First-principles data

formula & space group & case & measured & functional & remark & result \\
\hline
W3ZrSSe7 & #156 & - & - & LDA & - & mean density of states in a window of roughly ±0.4 eV centred on E_F 0.203 states/eV per atom \\
NiMnSb & I-4m2 & - & NiMnSb (F-43m): ordered moment = 3.85 μB (for Mn, XMCD sum rules) & GGA-PBEsol & not the ground state & mean density of states in a window of roughly ±0.4 eV centred on E_F 0.573 states/eV per atom; max. atomic spin moment m_s 3.630 μ_B \\
CoNiSi4 & #166 & -1% biaxial strain in the (10-10) plane & - & GGA-PBEsol & - & mean density of states in a window of roughly ±0.4 eV centred on E_F 0.197 states/eV per atom; total energy per atom referenced to zero strain 2.667 meV/atom; average of the two in-plane principal stresses (tension taken as positive) -3.355 GPa \\
Zr4Al3C6 & #194 & -3% uniaxial strain along [0001] & - & LDA & - & mean density of states in a window of roughly ±0.4 eV centred on E_F 0.094 states/eV per atom \\
W3AlC2 & #194 & -2.4% uniaxial strain along [0001] & - & LDA & - & mean density of states in a window of roughly ±0.4 eV centred on E_F 0.634 states/eV per atom \\
Ag2Nb3S6Te & #38 & +3% biaxial strain in the (001) plane & - & rSCAN & - & mean density of states in a window of roughly ±0.4 eV centred on E_F 0.376 states/eV per atom \\
Ti2WMoS8 & #156 & +2.4% shear strain between [1-100] and [11-20] & - & GFN1-xTB (tight binding) & - & mean density of states in a window of roughly ±0.4 eV centred on E_F 0.386 states/eV per atom; total energy per atom referenced to zero strain 1.614 meV/atom; shear stress component 1.254 GPa \\
K4CrPtF12 & #166 & - & - & PBE+U & doubtful & mean density of states in a window of roughly ±0.4 eV centred on E_F 0.283 states/eV per atom \\
VSn3S7Se & #156 & +2% biaxial strain in the (0001) plane & - & LDA & - & mean density of states in a window of roughly ±0.4 eV centred on E_F 0.317 states/eV per atom; spin polarisation near the Fermi level 69.47 %; max. atomic spin moment m_s 1.616 μ_B \\
Sb4TeSe & P-3m1 & on the lattice of Bi4TeSe & - & r²SCAN+D3(BJ) & doubtful & mean density of states in a window of roughly ±0.4 eV centred on E_F 0.467 states/eV per atom \\
Li3FeN2 (lithium iron nitride) & #72 & - & - & GGA-PBE & - & mean density of states in a window of roughly ±0.4 eV centred on E_F 0.343 states/eV per atom; spin polarisation near the Fermi level -41.00 %; max. atomic spin moment m_s 0.763 μ_B \\
GePtS2Se2 & #156 & +1.5% biaxial strain in the (0001) plane & - & optB88-vdW & doubtful: the average over energy may be far from the value at the Fermi level itself, and can even change the other way & mean density of states in a window of roughly ±0.4 eV centred on E_F 0.191 states/eV per atom \\